Computed values

GaCr8Te16 (P3m1) by r2SCAN+rVV10 => average volume per atom 25.7 Å^3/atom
CsCu3O2 (R-3m) by r2SCAN+U+rVV10 => average volume per atom 18.3 Å^3/atom [experiment: CsCu3O2 (P-3m1): volume 21.65 Å³/atom (diffraction)]
AgNb2O6 (I222) by DFT (r2SCAN) => average volume per atom 12.8 Å^3/atom
Ta8SbSe (Pmm2) by DFT (r2SCAN) => average volume per atom 18.6 Å^3/atom
W2N3 (ditungsten trinitride) (P6322) by DFT (r2SCAN) => average volume per atom 10.8 Å^3/atom
PbZn(BO3)2 (P2/c) by r2SCAN+rVV10 => average volume per atom 10.1 Å^3/atom
InGaAs2 (Pna21) by DFT (r2SCAN) => average volume per atom 25.5 Å^3/atom
LiCuAl2S4 (Pc) by DFT (r2SCAN) => average volume per atom 19.1 Å^3/atom
InGa3O6 (Cm) by r2SCAN+rVV10 => average volume per atom 11.4 Å^3/atom
Mg3ZnO4 (I-43m) by hybrid DFT (HSE06) => average volume per atom 9.4 Å^3/atom
Mg2GeO4 (magnesium orthogermanate) (P4122) by r2SCANh => average volume per atom 10.2 Å^3/atom [experiment: Mg2GeO4 (Fd-3m): volume 10.01 Å³/atom (diffraction)]
ErNi4B (P6/mmm) by DFT (r2SCAN) => average volume per atom 11.9 Å^3/atom
AgV2O6 (P-1) by r2SCANh => average volume per atom 11.6 Å^3/atom
Ac3AsS2 (I4/mmm) by DFT (r2SCAN) => average volume per atom 30.1 Å^3/atom
ErPt6Ga3 (R-3c) by DFT (r2SCAN) => average volume per atom 16.2 Å^3/atom
LiBaMgGaSiN4 (I-4) by r2SCAN+rVV10 => average volume per atom 12.5 Å^3/atom
CsBaBi2Ta3O12 (R-3m) by DFT (r2SCAN) => average volume per atom 18.2 Å^3/atom
Fe6PtInN (I-4m2) by DFT (r2SCAN) => average volume per atom 12.6 Å^3/atom
TaOBr3 (P42/mnm) by r2SCAN+rVV10 => average volume per atom 25.8 Å^3/atom
LaZr4(CN2)2N5 (R3m) by DFT (r2SCAN) => average volume per atom 13.3 Å^3/atom
Sn2W8Se13S16 (P-1) by r2SCAN+rVV10 => average volume per atom 22.3 Å^3/atom
MgNi2O3 (Immm) by r2SCAN+U => average volume per atom 9.2 Å^3/atom
Tl2Sr2TiNb2O10 (Ccc2) by DFT (r2SCAN) => average volume per atom 14.4 Å^3/atom
ScGa2Al (P-3m1) by DFT (r2SCAN) => average volume per atom 16.8 Å^3/atom